Computed values

r2SCAN run on Pd2RhZn3Zr3 (space group P-62m) finished: ε1 at 633 nm = 5.5, ε2 at 633 nm = 21
r2SCAN+rVV10 run on C7H13NO2 (space group P-1) finished: volume = 7 Å³/atom; vs lab value: volume 8.07 Å³/atom (293 K, diffraction)
r2SCAN run on GeMn2Pt5 (space group Pbam) finished: highest spin moment in any atom-centred sphere = 4.15 μ_B, min E(other magnetic orders) − min E(altermagnetic orders) = -11 meV per magnetic atom
r2SCAN run on Li3Hg (space group Fm-3m) finished: shear modulus μ = 8.6 GPa, tensile modulus = 23.3 GPa, Poisson's coefficient ν = 0.36, calculated density = 5.35 g/cm3, bulk modulus under hydrostatic loading = 27.1 GPa, universal anisotropy = 12